crystal	symmetry	theory	volume [A^3/atom]	experiment
orthorhombic LaAsO3	Pnma, orthorhombic	r2SCAN+rVV10	14.0	-
rhombohedral CdIBr	R3m, rhombohedral	r2SCAN+D4	33.0	-
triclinic KLiS2O7	P1, triclinic	r2SCAN meta-GGA	15.3	-
hexagonal BaAuAs	P63/mmc, hexagonal	HSEsol	26.5	-
monoclinic CaFeF6	P21/c, monoclinic	r2SCAN+U	14.7	-
tetragonal NaCu2AuO4	P42/mmc, tetragonal	r2SCAN meta-GGA	10.9	-
rhombohedral K4HgBi2	R-3m, rhombohedral	DFT (PBE)	48.3	-
hexagonal BaLa2Hg6	P6/mmm, hexagonal	r2SCAN meta-GGA	27.8	-
tetragonal SrLuCuCoO5	P4mm, tetragonal	r2SCAN+rVV10	11.8	-
BeWO4	F-43m	r2SCAN meta-GGA	19.9	-
tetragonal KBaCu4O4	I-4m2, tetragonal	DFT (PBEsol)	16.0	-
hexagonal NdNiAs	P63/mmc, hexagonal	DFT (PBE)	19.8	-
monoclinic MgCrO2	P2/c, monoclinic	r2SCAN+U	10.2	-
tetragonal K2MnIO6	I4/mmm, tetragonal	r2SCAN meta-GGA	12.3	-
tetragonal BaMgI4	I-42m, tetragonal	r2SCAN+rVV10	43.6	-
hexagonal BaHgO2	P63/mmc, hexagonal	HSEsol	22.3	BaHgO2 (P6322): volume = 20.59 Å³/atom (diffraction)